Computed values

Within PET-OMAD-S (machine-learned potential), a (110) slab of Se1 Zn1 (4.0 Å film) is found to have a specific surface energy of 0.33 J m⁻². In the lab, the (110) surface of Se1 Zn1 (F-43m) shows a surface energy of 0.6 J/m² ((110) face, fracture energy, fracture experiments).
Within PBE, Pd substituting for Cu in Cu2InAlO4 (C2/m) (12.5% Pd) is found to have an a of 11.75 angstrom, a cell parameter along the b axis of 3.091 angstrom, a c of 5.481 angstrom, a mean dopant-site bond length (CN = 2) of 2.028 angstrom and a relative variation of the volume per atom of 0.539 %.
Within PBEsol, neutral aluminum on the titanium site in Al5 Ti2 (R-3m) (28-atom cell, Ti-rich) is found to have a defect formation energy of -0.56 eV.
Within PBE, neutral cobalt on the aluminum site (next to 8 Al and 4 Mo) in Al5 Co1 Mo1 Ti1 (P4/mmm) (32-atom cell) is found to have an average outward breathing displacement of the defect's nearest neighbours of -0.032 angstrom and a maximum host-atom displacement Δr_max of 0.072 angstrom.
ordered W0.5Mo0.5Te2 (Pmn21) was studied in PBE+D3(BJ), where its electronic density of states near the Fermi level (within about 0.4 eV) equals 0.336 states/eV per atom.
A neutral In-on-Ge antisite in a sheet of GeIn2Te4 (28-atom cell) was studied in LDA, where its electronic density of states near the Fermi level (within about 0.4 eV) equals 0.259 states/eV per atom.
A15 Mo3Os (Pm-3n) was studied in r²SCAN, where its electronic density of states near the Fermi level (within about 0.4 eV) equals 0.926 states/eV per atom.
Within r²SCAN, an isolated sheet of Nb1 S2 is found to have an electronic density of states near the Fermi level (within about 0.4 eV) of 0.681 states/eV per atom.
Ca2 N1 (R-3m) was studied in r²SCAN, where its mean atomic volume equals 24.1 A^3/atom. Experiment gives Ca2 N1 (R-3m) a volume of 24.02 Å³/atom (298 K, diffraction).
The (010) surface of NbW (Cmmm) (11.4 Å film) was studied in LDA, where its work function equals 4.86 eV.
Ge1 Se1 Sn1 Te1 (R3m) was studied in HSE06@PBE, where its calculated E_g equals 0.26 eV.
Within PBEsol, Al3 Ni1 Sc2 (P-3m1) is found to have a Drude ħω_p (c-axis component) of 4.912 eV, a ρ × λ (directional average) of 20.98 10⁻¹⁶ Ω m², a bulk resistivity × MFP, basal plane of 36.63 10⁻¹⁶ Ω m², a product of resistivity and electron mean free path along the c direction of 11.31 10⁻¹⁶ Ω m², a polycrystalline Poisson's ratio ν (Hill average) of 0.331 and a longitudinal wave velocity of the polycrystalline aggregate of 6.054 km/s.